DFT results

- BaCaZnO$_{3}$ in Cmcm: r2SCAN + spin-orbit coupling VB spin splitting 0.00 meV, valence-band spin-splitting coefficient α 0.00 eV Å, spin-orbit-induced spin splitting in the conduction band 0.00 meV, conduction band spin splitting parameter α$_{c}$ 0.00 eV Å
- AcIrZn in P6$_{3}$/mmc: DFT-r2SCAN avg. Bader vol. (Ac) 24.7 Å^3, avg. Bader vol. (Ir) 29.3 Å^3, avg. Bader vol. (Zn) 16.6 Å^3
- La$_{2}$Pd$_{6}$Zn in P$\bar{3}$m1: DFT-r2SCAN absorption cross section per particle volume (C$_{abs}$/V) for a small sphere immersed in water, 400 to 700 nm 14 μm²/μm³, absorption cross section per particle volume (C$_{abs}$/V) for a small sphere immersed in water, 700 to 1350 nm 4.8 μm²/μm³
- ordered Ta$_{0.5}$Nb$_{0.5}$ in Fd$\bar{3}$m: DFT-r2SCAN B$_{0}$ 189 GPa
- Sc2Ir6P in Fm-3m: DFT-r2SCAN scandium electric field gradient (V$_{zz}$) 0.00 ×10²¹ V/m², phosphorus electric field gradient (V$_{zz}$) 0.00 ×10²¹ V/m²
- Y2RuRhGa in Imm2: DFT-r2SCAN interband ε$_{2}$ averaged over 800–2500 nm 32
- Hf$_{2}$FePtSb$_{2}$ in I$\bar{4}$2d: DFT-r2SCAN in-plane (ab) hole effective mass 1.3 m_0, effective hole mass along the crystallographic c axis 4.8 m_0
- Rh(O$_{2}$)F$_{4}$ in P$\bar{1}$: r2SCAN+rVV10 hole mass m$_{h}$ at 3 degrees from [10$\bar{1}$] 1.5 m_0, effective hole mass at 9 degrees from the direction perpendicular to the a–c plane 31 m_0
- Nb$_{6}$FeIr in Pm$\bar{3}$: DFT-r2SCAN calculated energy gap 0.00 eV
- ScNi$_{2}$Pt in P4/mmm: DFT-r2SCAN scandium electric field gradient (V$_{zz}$) 1.33 ×10²¹ V/m², η of the EFG at Sc 0.00, Sc NQCC (absolute value) 7.10 MHz, Sc NQR frequency ν$_{NQR}$ (highest line) 1.52 MHz, nickel electric field gradient (V$_{zz}$) -0.83 ×10²¹ V/m², η of the EFG at Ni 0.89
- K2Pd2Tl in R-3m: r2SCAN+rVV10 potassium electric field gradient (V$_{zz}$) -1.19 ×10²¹ V/m², η of the EFG at K 0.00, K NQCC (absolute value) 1.74 MHz, K NQR frequency ν$_{NQR}$ (highest line) 0.868 MHz, palladium electric field gradient (V$_{zz}$) 5.70 ×10²¹ V/m², η of the EFG at Pd 0.00
- BaBiAtO6 in P312: DFT-r2SCAN calculated minimum direct band gap 2.39 eV, calculated band gap with SOC 2.16 eV, calculated SOC-corrected minimum direct gap 2.20 eV
- Na$_{2}$Ni(SO$_{4}$)$_{2}$·4H$_{2}$O in P2$_{1}$/c: r2SCAN+U volume 9.7 Å³/atom; vs experimental value: volume = 9.82 Å³/atom (294 K, diffraction)
- La$_{2}$NiPt$_{3}$Ga$_{4}$ in P$\bar{4}$m2: DFT-r2SCAN (remark: elastically unstable) calculated density 10.4 g cm⁻³
- Tb$_{10}$B$_{2}$Br$_{15}$ in P$\bar{1}$: r2SCAN+rVV10 elastic constant C$_{45}$ 2.5 GPa, elastic constant C$_{46}$ 1.4 GPa, elastic constant C$_{56}$ 2.4 GPa
- La3GaTe6 in Cmc21: r2SCAN+rVV10 electron effective mass along the c axis 0.49 m_0, m$_{e}$* along a 0.67 m_0, electron effective mass along [010] 1.2 m_0
- Ru$_{2}$TaIn in P4/mmm: DFT-r2SCAN Bader partial charge averaged over Ru sites -0.93 e, Bader partial charge averaged over Ta sites 1.34 e, Bader partial charge averaged over In sites 0.51 e
- La4Bi2SbAs in P2/m: r2SCAN+rVV10 color coordinate L* 66, a* value -1, CIELAB b* (+ yellow, − blue) -5, CIE 1976 a,b chroma 5
- Y$_{3}$Zn$_{2}$Al in P4/mmm: DFT-r2SCAN reflectivity for light of wavelength 450 nm 53 %, reflectivity for light of wavelength 550 nm 54 %, reflectivity for light of wavelength 633 nm 55 %, reflectivity for light of wavelength 650 nm 55 %
- TiRhPdSn in I-4m2: DFT-r2SCAN site-projected magnetic moment of Ti 0.38 μB, site-projected magnetic moment of Rh 0.25 μB, site-projected magnetic moment of Pd 0.17 μB, site-projected magnetic moment of Sn 0.03 μB
- CCoNaO7S in P1: DFT-HSE06 calculated energy gap 2.04 eV
- BaMg2Ga2 in I4/mmm: DFT-r2SCAN Ba 5d partial density of states at the Fermi level per eV per Ba atom 0.52, Ga 4s partial density of states at the Fermi level per eV per Ga atom 0.035, Ga 4p partial density of states at the Fermi level per eV per Ga atom 0.68
- RbGd(SO$_{4}$)$_{2}$·H$_{2}$O in P2$_{1}$/c: DFT-r2SCAN hole effective mass along [010] 26 m_0, hole mass m$_{h}$ at 7 degrees from [101] 27 m_0, hole mass m$_{h}$ at 8 degrees from [10$\bar{1}$] 50 m_0
- GaCrMoO6 in P42nm: r2SCAN+U E_above_hull 45 meV atom⁻¹, calculated density 5.60 g cm⁻³